Simulation summary

TiVGe2 [Pmmm, orthorhombic], at 1.5 gigapascals / PBE / DOS near E_F (about ±0.2 eV): 0.740 states/eV per atom
AgGaSeTe [P4/mmm, tetragonal] / PET-OMAD-S (machine-learned potential) / elastic constant C44: 18.17 GPa / Poisson's ratio from the Hill-averaged bulk and shear moduli: 0.351
ordered Hf0.25Ti0.75Si [Pm, monoclinic], uniaxial strain ε = -1.5% along [100] / PET-OMat-S (machine-learned potential) / E(ε) − E(0): 3.036 meV per atom / uniaxial stress σ (positive in tension): -4.196 GPa
MgZr2O5 [Cmcm] / PBE (remark: doubtful) / orientationally averaged effective hole mass (harmonic average): 1.202 m_e
AsTe2I [Pmma, orthorhombic], fixed AuTe2I cell / PBEsol / mean nearest-neighbour (NN) spacing: 2.874 Å / mean distance d_avg of the 4 nearest atoms from the As site: 2.851 Å
Li2Y [Fd-3m, cubic] / PBE / V/N: 23.8 Å³ per atom
YGe2NbO8 [I-4, tetragonal] / PBEsol / E_f: -2.47 eV atom⁻¹
Zr2CN [R-3m, rhombohedral] / SCAN (remark: doubtful: it includes the strain energy of another functional's geometry) / E_f: -1.58 eV atom⁻¹
ScAlO3 [R3c, rhombohedral] / HSE06 / calculated band gap: 6.61 eV
NbWSe4 [P-6m2], -4.5% uniaxial strain along [1-100], other dimensions held / GFN1-xTB (tight binding) (remark: doubtful: it relaxed to a cell whose proportions differ from the given one's by over 8%) / DOS near E_F (about ±0.2 eV): 0.737 states/eV per atom / E(ε) − E(0): 14.05 meV per atom / uniaxial stress σ (positive in tension): -5.547 GPa
FeCoNi2 [Pmm2] / PBE / length of lattice vector a: 3.541 Å / unit cell dimension b: 3.547 Å / unit-cell parameter c: 7.084 Å / density ρ: 8.666 g cm⁻³ / mean nearest-neighbour (NN) spacing: 2.492 Å
Zr3Ta3Mo2Si4 [Amm2, orthorhombic] / MACE-MPA-0 (machine-learned potential) (remark: without LO-TO splitting) / maximum zone-center phonon frequency (no LO-TO splitting): 322 cm⁻¹
ordered WSe1.5Te0.5, free-standing 2D crystal / PBE (remark: doubtful) / IP: 5.18 eV
ordered AlP0.25As0.75 [Amm2, orthorhombic] / WC / effective mass of electrons: 0.30 m_e
FeSi-type RuSi [P213, cubic], biaxially strained by -1.5% in the (001) plane / GW (G0W0@PBE) (remark: doubtful: the step to a band edge, which was taken from another method's bands, may not hold here) / calculated band gap: 0.28 eV; vs experiment: unstrained RuSi (P213): band gap = 0.26 eV (electrical transport)
MnO [R-3m, rhombohedral], biaxially strained by -1.5% in the (0001) plane / PBE / calculated band gap: 1.04 eV; vs experiment: unstrained MnO (Fm-3m): band gap = 3.6 eV (298 K)
Pt4Pd2Si3 [Amm2, orthorhombic] / AM05 (remark: doubtful: it includes the strain energy of another functional's geometry) / E_f: -0.69 eV atom⁻¹
ordered Hf0.75Zr0.25S2 [P-3m1, trigonal] / HSE06 / calculated band gap: 1.63 eV
ordered WS1.75Se0.25 [P3m1, trigonal], at 0.5 gigapascals / LDA / calculated band gap: 0.64 eV
MgZn4S3Se2 [R3m, rhombohedral] / HSE06 / calculated E_g^dir: 2.889 eV
In2GaAlO6 [R3], -2.25% uniaxial strain along [1-100] / PBEsol (remark: doubtful) / orientationally averaged effective hole mass (harmonic average): 1.572 m_e
Cd3ZnTe2Se2 [Cmm2, orthorhombic], uniaxial strain ε = +1.5% along [010] / PET-OMAD-S (machine-learned potential) / V/N: 29.6 Å³ per atom
cubic LaAlO3 [Pm-3m] / HSE03 / calculated band gap: 4.56 eV; vs experiment: LaAlO3 (perovskite, R-3c): band gap = 5.6 eV
W2MoSi6 [C222, orthorhombic] / r²SCAN / E_f: -0.31 eV atom⁻¹
fcc Pd / PBEsol / elastic constant C44: 77.15 GPa / Poisson's ratio from the Hill-averaged bulk and shear moduli: 0.381 / aggregate compressional wave velocity V_P: 4.767 km s⁻¹ / shear sound speed (polycrystalline): 2.090 km s⁻¹ / θ_D from elastic constants: 287.9 K; vs experiment: C44 = 71.7 GPa (fcc, 298 K), Poisson's ratio = 0.39 (fcc, 298 K, annealed), longitudinal speed of sound = 4.68 km/s, transverse speed of sound = 1900 m/s (fcc), Debye temperature = 275 K (from elastic constants, elastic constants extrapolated to 0 K)
Cd2ZnSSe2 [Cm, monoclinic], biaxially strained by -1% in the (100) plane / PBEsol / V/N: 24.8 Å³ per atom
Sn2SSe, sheet / PBEsol / E_vac − E_CBM: 3.42 eV
ordered Ga0.5Al0.5N [P3m1, trigonal], biaxially strained by +0.8% in the (0001) plane / PBEsol / V/N: 11.0 Å³ per atom
MgSiO3 [R32, rhombohedral] / WC / E_f: -2.74 eV atom⁻¹; vs experiment: MgSiO3 (α1): formation enthalpy = -1548.9 kJ/mol (298 K)
FeCo9 [Amm2, orthorhombic], uniaxial strain ε = -3% along [010] / PET-OMat-S (machine-learned potential) / E(ε) − E(0): 8.148 meV per atom / uniaxial stress σ (positive in tension): -8.387 GPa
GaAlNAs [P3m1, trigonal] / rev-vdW-DF2 / DOS near E_F (about ±0.2 eV): 0.145 states/eV per atom
LaLuO3 [P3m1, trigonal], uniaxial strain ε = +1.6% along [0001] / PBE / lowest ω_opt(Γ) (< 0 if imaginary): 91.51 cm⁻¹ / relative permittivity ε_r (electronic contribution, averaged over directions): 4.476